Calculated properties

formula  space group  case  theory  remark  result  experiment
Ti2PtSi2  P4/mbm  -  PBEsol  doubtful  bulk resistivity at room temperature 98.5 μΩ-cm  -
ErAuCu4  F-43m, #216  +2.4% (001) biaxial strain  HSE06  -  magnetic moment per atom 0.56 μ_B/atom  -
GaBNP  P3m1, #156  -3.6% biaxial strain parallel to (0001), zero out-of-plane strain  PBEsol  -  average electron effective mass 0.25 mₑ  -
TiWGeSi3  P4mm, #99  -  PET-OMAD-S (machine-learned potential)  -  cell volume per atom 14.0 A^3/atom  -
CuSnAsSe  R3m, #160  -  r2SCAN  -  calculated band-gap energy 0.00 eV  -
rhombohedral boron nitride  -  uniaxial strain ε = +2% along [11-20]  r²SCAN+rVV10  without LO-TO splitting  highest Γ-point phonon frequency 1338 1/cm  unstrained BN (rhombohedral, ABC stacking, R3m): highest zone-centre phonon 1366 cm⁻¹ (powder, Raman spectroscopy)
NbPt2  Immm, #71  -  HISS  -  cell volume per atom 15.5 A^3/atom  volume 15.60 Å³/atom (diffraction)
HfPt2Se5Te  Cm, #8  -  HSE06+D3(BJ)  -  calculated band-gap energy 0.62 eV  -
BeCd3S4  P-43m, #215  -  r2SCAN  -  minimum optical phonon frequency ω_min at the Γ point (imaginary modes negative) 56.53 1/cm; direction-averaged optical dielectric constant 5.426; n_∞ (orientational average) 2.329; Δn (n_e − n_o) 0.000  -
IrGe2  I4/mcm  -  PBEsol  -  incompressibility 175 GPa  -
zirconium(IV) nitride  R-3m, #166  -  PBEsol  without LO-TO splitting  highest Γ-point phonon frequency 684 1/cm  -
Y2Tl2Te3S  Cm, #8  -  PBEsol  -  polycrystalline longitudinal elastic wave velocity v_l 3.118 km s⁻¹; speed of sound (shear waves, polycrystal) 1.803 km s⁻¹; Θ_D (elastic) 189.9 K  -
Pd2AlGa  P4/mmm, #123  -  r²SCAN+rVV10  -  cell volume per atom 14.2 A^3/atom  -
LaYCu4  F-43m, #216  -  SevenNet-0 (machine-learned potential)  -  Hill shear modulus 10.65 GPa; isotropic Young's modulus in the Voigt–Reuss–Hill (VRH) scheme 30.57 GPa; elastic constant C11 93.77 GPa; elastic constant C12 70.59 GPa; elastic constant C44 10.07 GPa; VRH Poisson's ratio 0.435  -
SrNi2Zn3  P6/mmm, #191  -  PET-OMat-S (machine-learned potential)  -  incompressibility 78 GPa  -
ZrReS2Te2  P3m1, #156  -  rVV10  -  elastic constant C33 48.48 GPa; elastic constant C44 7.87 GPa; VRH Poisson's ratio 0.375  -
HfIrRhNi  Pmmm  -  mBEEF  -  mean density of states in a window of roughly ±0.2 eV centred on E_F 0.763 states/eV per atom; mean Fermi velocity ⟨v_F⟩ 3.833 10⁵ m/s  -
CaCd5  P6/mmm, #191  -  r2SCAN  -  heat of formation -0.20 eV atom⁻¹  -
CdY3N  Pmmm, #47  -  HSE06  -  minimum optical phonon frequency ω_min at the Γ point (imaginary modes negative) 60.13 1/cm  -
PbSn3Se2S2  Cmmm, #65  -  SOGGA11  -  calculated band-gap energy 0.00 eV  -
B20 PtAl  P213  -  optB88-vdW  -  mean density of states in a window of roughly ±0.2 eV centred on E_F 0.221 states/eV per atom  -
CuPN2  I-42d  -  r2SCAN  -  minimum optical phonon frequency ω_min at the Γ point (imaginary modes negative) 121.0 1/cm; lattice thermal conductivity in the c direction at 300 K 18.68 W m⁻¹ K⁻¹  -
Mo5IrAl2  P-4m2, #115  -  PBEsol  -  minimum optical phonon frequency ω_min at the Γ point (imaginary modes negative) 107.7 1/cm; ab-plane electron-phonon resistivity at 300 K 29.68 μΩ-cm; c-axis electron-phonon resistivity at 300 K 26.41 μΩ-cm; electron-phonon coupling strength λ 0.548; electron mean free path λ (300 K) 4.164 nm  -
InScO2  R-3m, #166  -  r²SCAN-L  -  mean density of states in a window of roughly ±0.2 eV centred on E_F 0.255 states/eV per atom; mean Fermi velocity ⟨v_F⟩ 3.581 10⁵ m/s  -